DFT results

LaCuAgGe2 in I-4m2; r2SCAN+rVV10; atomic volume: 19.4 Å3/atom
trigonal BaBiMg2Sb in P3m1; LDA; Debye temperature ΘD from the average sound velocity: 227.4 K
B2 CoFe in Pm-3m, biaxially strained by -2% in the (111) plane; PET-OMat-S (machine-learned potential); atomic volume: 11.2 Å3/atom [experiment: unstrained CoFe (Pm-3m): volume = 11.66 Å³/atom (diffraction)]
MgRhZnGa in F-43m; r2SCAN; enthalpy of formation: -0.33 eV atom⁻¹
NaAgH3 in I4/mmm; PET-OMat-S (machine-learned potential); enthalpy of formation: 0.03 eV atom⁻¹
rhombohedral AlPSeZn in R3m; PBEsol (remark: without LO-TO splitting); highest phonon wavenumber at q = 0 (without LO–TO splitting): 434 cm⁻¹
MgTe in P3m1; r2SCAN+D3(BJ)+SOC; atomic volume: 33.2 Å3/atom [experiment: MgTe (P63mc): volume = 32.42 Å³/atom (diffraction)]
tetragonal Ca2GaInN2 in P4mm, pressurized to 3 GPa; SevenNet-0 (machine-learned potential); atomic volume: 16.8 Å3/atom
triclinic Na2Nb5O16Ta in P1; r2SCAN; lowest zone-center optical phonon frequency (negative if imaginary): 69.98 cm⁻¹; ⟨ε∞⟩: 4.926; orientationally averaged refractive index in the long-wavelength limit: 2.220
VCu in Pmma; WC; density of states within about 0.2 eV of the Fermi energy: 0.762 states/eV per atom; mean carrier speed at the Fermi energy: 3.504 10⁵ m/s
Hf4NiAl in I422; PET-OMat-S (machine-learned potential); enthalpy of formation: -0.25 eV atom⁻¹
CaZrTeO6 in P312; TPSS; atomic volume: 14.0 Å3/atom
orthorhombic AlMgRu in Pmmm; PBEsol; net spin moment: 0.06 μ_B/atom
Mg2HfPt3 in P4/mmm; mBEEF; density of states within about 0.2 eV of the Fermi energy: 0.344 states/eV per atom
tetragonal Al7AuSr2 in P-4m2; r2SCAN; room-temperature resistivity: 19.2 μΩ-cm
La3RuZn2 in P4/mmm, -0.8% biaxial strain in the (001) plane; HISS; density of states within about 0.2 eV of the Fermi energy: 0.800 states/eV per atom; total energy per atom referenced to zero strain: 0.634 meV/atom; direction-averaged in-plane stress σip (positive for tension): -0.657 GPa
tetragonal GaNi2Pd in P4/mmm, biaxially strained by +1.6% in the (110) plane; HSE06 (remark: doubtful: it relaxed to a cell whose proportions differ from the given one's by over 8%; without LO-TO splitting); highest phonon wavenumber at q = 0 (without LO–TO splitting): 238 cm⁻¹
tetragonal AgMgRbTe2 in I-4m2; PBEsol (remark: without LO-TO splitting); highest phonon wavenumber at q = 0 (without LO–TO splitting): 254 cm⁻¹
tetragonal AlBaGa2Zn in I-4m2; SevenNet-0 (machine-learned potential); enthalpy of formation: -0.38 eV atom⁻¹
CsGdS2 in P63/mmc; r2SCAN (remark: without LO-TO splitting); highest phonon wavenumber at q = 0 (without LO–TO splitting): 279 cm⁻¹
hexagonal Al3Y2Zn in P63/mmc; r2SCAN; enthalpy of formation: -0.53 eV atom⁻¹
SnGe6C in Pm; r2SCAN; density of states within about 0.4 eV of the Fermi energy: 0.126 states/eV per atom; max. Γ phonon freq. (computed cell): 612.9 cm⁻¹
rhombohedral GaRhSr2 in R3m; SevenNet-l3i5 (machine-learned potential) (remark: without LO-TO splitting); highest phonon wavenumber at q = 0 (without LO–TO splitting): 217 cm⁻¹
Ba3MgO in Pm-3m, -2% biaxial strain in the (001) plane; PBEsol; density of states within about 0.2 eV of the Fermi energy: 0.959 states/eV per atom; total energy per atom referenced to zero strain: 2.358 meV/atom; direction-averaged in-plane stress σip (positive for tension): -0.684 GPa
monoclinic LaNbSe4 in C2/c; r2SCAN (remark: doubtful: the gap is so narrow that the bands may be inverted); electron effective mass: 0.42 m₀
monoclinic Ba2Cl2La2OS3 in Pm; r2SCAN; electron effective mass: 0.66 m₀
orthorhombic AsNO in I212121; PET-OMAD-S (machine-learned potential) (remark: without LO-TO splitting); highest phonon wavenumber at q = 0 (without LO–TO splitting): 893 cm⁻¹
Tl4H4TeSe3 in P1; HSE06+D3 (remark: doubtful: the cell may not be fully relaxed); max. Γ phonon freq. (computed cell): 4294 cm⁻¹
trigonal AuIn2Sn2 in P3m1; PBEsol; enthalpy of formation: -0.07 eV atom⁻¹
tetragonal NbAs (niobium monoarsenide) in I41md, ε_biax = +2% in the (110) plane, all other strains zero; LDA; lowest zone-center optical phonon frequency (negative if imaginary): 144.4 cm⁻¹
monoclinic LaNi4Y3 in Cm; LDA (remark: doubtful: it includes the strain energy of another functional's geometry); enthalpy of formation: -0.33 eV atom⁻¹
Ba2AuCuAl6 in R-3m; r2SCAN; computed bandgap energy: 0.00 eV